Simulation summary

crystal	symmetry	system	functional	remark	result	measured
rhombohedral scandium sesquioxide (Sc2O3)	R3m	under uniaxial strain of +1% in the [1-100] direction	DFT (PBEsol)	-	cell length a 3.407 angstrom; c-axis lattice parameter 18.19 angstrom; density ρ 3.787 g/cm^3; mean nearest-neighbour (NN) spacing 2.042 angstrom; shortest bond length from Sc to its first coordination sphere 1.969 angstrom; longest center-to-vertex distance in the Sc coordination polyhedron 2.273 angstrom	unstrained Sc2O3 (cubic, Ia-3): density = 3.86 g/cm³ (293 K)
B2 MgAg	Pm-3m	-	PBE+D3(BJ)	-	density of states within about 0.2 eV of the Fermi energy 0.277 states/eV per atom; Fermi velocity averaged over the Fermi surface 12.77 10⁵ m/s; ħω_p (directional average) 8.572 eV; direction-averaged ρλ 9.024 10⁻¹⁶ Ω m²	-
TiO2	P3221	+2.4% biaxial strain in the (0001) plane	GFN1-xTB (tight binding)	-	mean atomic volume 17 Å^3/atom	unstrained TiO2 (P42/mnm): volume = 10.41 Å³/atom (diffraction)
cubic cesium silicofluoride (Cs2SiF6)	Fm-3m	-	DFT (PBEsol)	-	formation energy from the elements -3.2 eV atom⁻¹	formation enthalpy = -2801 kJ/mol, or -3.226 eV/atom (298 K)
monoclinic Pb2OF5	C2/m	-	HSE06@PBE	-	calculated VBM–CBM gap 1.7 eV	-
orthorhombic V5Pd9As7	Amm2	-	DFT (PBE)	-	mean atomic volume 16 Å^3/atom	-
trigonal AuInSn2	P-3m1	-	PET-OMAD-S (machine-learned potential)	-	softest optical mode frequency at q = 0 (negative if unstable) 57.32 cm⁻¹	-
Cs2PtAuO6	Fm-3m	-	SevenNet-l3i5 (machine-learned potential)	without LO-TO splitting	maximum zone-center phonon frequency (no LO-TO splitting) 429 cm⁻¹	-
3R-MoSSe	R3m	+1% uniaxial strain along [11-20]	vdW-DF2	-	mean atomic volume 22 Å^3/atom	-
Ti3SeS2	P-6m2	-	GFN1-xTB (tight binding)	without LO-TO splitting	maximum zone-center phonon frequency (no LO-TO splitting) 276 cm⁻¹	-
cubic Mg3Bi	Pm-3m	-	DFT (LDA)	doubtful	transverse wave speed c_T in a polycrystalline solid 1.784 km/s; elastic Debye temperature θ_D 209.5 K	-
cubic diamond (carbon)	-	-	r2SCAN+rVV10	-	ΔE relative to P63/mmc 67.71 meV atom⁻¹	-
tetragonal ThRu2Ga2	I4/mmm	-	DFT (r2SCAN)	-	mean atomic volume 18 Å^3/atom	-
monoclinic SnPbSi2P2As2	Cm	lattice parameters set to SnPbGe2P2As2 values	DFT (PBEsol)	-	density of states within about 0.4 eV of the Fermi energy 0.313 states/eV per atom	-
LiInBr4	Cmmm	-	DFT (r2SCAN)	-	calculated minimum vertical band gap 2.012 eV	-
orthorhombic ScPb2SbO6	Imm2	-2.4% equibiaxial strain in (100), other strain components zero	DFT (LDA)	-	hole effective mass (harmonic mean over directions) 0.563 m0; strain energy per atom 15.59 meV atom⁻¹; avg. in-plane stress (+ = tension) -8.466 GPa	-
trigonal Ge2SbGaTe5	P3m1	(0001) biaxial strain, ε = -0.8%	DFT (r2SCAN)	-	density of states within about 0.2 eV of the Fermi energy 0.275 states/eV per atom	-
D8m pentamolybdenum trisilicide	-	(001) biaxial strain, ε = +1%	DFT (PBE)	-	mean atomic volume 15 Å^3/atom	unstrained Mo5Si3 (I4/mcm): volume = 14.17 Å³/atom (diffraction)
rhombohedral nickel trialuminide (NiAl3)	R-3m	under uniaxial strain of +0.75% in the [0001] direction	DFT (PBE)	-	strain averaged over the two transverse directions -0.261 %	-
VNb2N3	Immm	-	LAK	-	calculated VBM–CBM gap 0.0 eV	-
GaAl3P2As2	R3m	-	PBE0	-	calculated VBM–CBM gap 2.6 eV	-
LaAlO3	I4/mcm	+1.5% shear strain between [110] and [001]	PW91	doubtful	hole effective mass (harmonic mean over directions) 1.450 m0	-
Zn3SSe2	I-4m2	-3% uniaxial strain along [001], other dimensions held	Stillinger-Weber (force field)	-	strain energy per atom 7.179 meV atom⁻¹; uniaxial normal stress (compression negative) -3.582 GPa	-
TaNb2N3	P-62m	-	DFT (PBE)	-	mean atomic volume 11 Å^3/atom	-